DFT results

Crystal & Space group & Case & Theory & V/N [Å³/atom] & observed \\
\hline
CoNiSi4 & P4/mmm, tetragonal & - & PET-OMAD-S (machine-learned potential) & 12.7 & - \\
AlB2-type YB2 & P6/mmm, hexagonal & biaxial ε_∥ = -3.6%, (0001) plane & MACE-MPA-0 (machine-learned potential) & 11.3 & unstrained YB2 (P6/mmm): volume 11.98 Å³/atom (diffraction) \\